Calculations on Nb15Ti (Pm-3m) ((110)-plane biaxial strain: +1.6%) with HISS yield an average volume per atom of 17.8 A^3/atom.
With mTASK, we obtain for Be2BO3H (R-3c) ((0001)-plane biaxial strain: +1.5%) an orientationally averaged effective hole mass (harmonic average) of 1.729 m₀.
With GAM, we obtain for TiP (Fm-3m) an elastic stiffness c44 of 49.49 GPa, a Poisson's ratio (Hill) of 0.251, a polycrystalline longitudinal sound velocity of 7.242 km s⁻¹, a polycrystalline shear wave velocity of 4.174 km s⁻¹ and a Debye temperature ΘD from the average sound velocity of 564.0 K.
Calculations on HfSn2SiO8 (Pmmm) with DFT-r2SCAN yield a ΔEf of -2.48 eV atom⁻¹.
Calculations on C8H6S2 (P21/c) (+2.4% shear strain between [001] and [010]) with r2SCAN+D3(BJ) yield an average distance from each atom to its closest neighbor of 1.197 angstrom, a shortest C–neighbor distance in the first coordination shell of 1.078 angstrom and a longest C bond length in the first coordination shell of 1.438 angstrom.
Calculations on PtSn2VSe8 (P3m1) (+0.8% strain applied along the [0001] axis) with MS-PBEl yield a DOS near EF (about ±0.4 eV) of 0.323 states/eV per atom, a spin polarization around the Fermi energy of 60.86 % and a maximum atom-resolved spin moment of 1.777 μB.
With DFT-PBEsol, we obtain for orthorhombic PVO4 (Cmcm) (parallel magnetic moments) a DOS near EF (about ±0.4 eV) of 0.455 states/eV per atom, a spin polarization around the Fermi energy of 99.97 % and a maximum atom-resolved spin moment of 1.869 μB. In experiments on PVO4 (Cmcm), the ordered moment is 0.8 μB (for V, at 2 K, by neutron diffraction, on a powder).
Calculations on Cr5Nb (Cmmm) with DFT-HSE06 yield a DOS near EF (about ±0.2 eV) of 0.446 states/eV per atom.
Calculations on Al3InP3As (P3m1) (constrained to the GaAl3P3As lattice) with MACE-MPA-0 (machine-learned potential) yield a bulk modulus B of 103 GPa.
With r2SCAN+rVV10, we obtain for Ni12AlP3 (P4/mmm) (+1.6% biaxial strain in the (100) plane) a DOS near EF (about ±0.4 eV) of 0.752 states/eV per atom.
With DFT-PBEsol, we obtain for Co4FeMn3 (P4/mmm) an a-axis lattice constant of 2.808 angstrom, a cell length c of 11.25 angstrom, a D_calc of 8.540 g/cc and an average distance from each atom to its closest neighbor of 2.427 angstrom.
Calculations on C15 TaCo2 (Fd-3m) with DFT-PBEsol yield a magnetic moment per atom of 0.20 μB/atom.